We ran r2SCAN meta-GGA on Ba2Mn2P2O (R-3m) and found that its volume is 22 Å³ per atom.
We ran r2SCAN meta-GGA on a (011̄1)-oriented surface of magnesium aluminum germanide MgAl₂Ge₂ (P3̄m1, trigonal) and found that its work function is 3.8 eV.
When the thallium strontium iodide TlSrI₃ (Cmcm, orthorhombic) is calculated with r2SCAN+rVV10, the volume is 42 Å³ per atom.
When CaSi2 (P-3m1) is measured, the volume is 22.25 Å³/atom (diffraction). When EuGe2-type calcium disilicide is calculated with r2SCAN meta-GGA, the volume is 21 Å³ per atom.
We ran r2SCAN meta-GGA on Li₃Ga₁₄ intermetallic (R3m, rhombohedral) and found that its formation energy is -0.2 eV per atom.
When the barium nickel fluoride BaNi₂F₆ (P4/mmm, tetragonal) is calculated with r2SCAN linear response, mean field, the mean-field Néel temperature by linear response is 351 K.
When Lu₃Ga₄Al₅ intermetallic (P4/mmm, tetragonal) is calculated with r2SCAN meta-GGA, the density is 7.24 g/cm³, the energy above competing phases is 1 meV/atom, the cohesive energy is 4.00 eV/atom and the states at Fermi level is 0.30 per eV per atom.
We ran HSEsol on the cesium thallium titanium oxide CsTlTiO₃ (P2₁, monoclinic) and found that its magnetic moment is 0.0 μB per atom.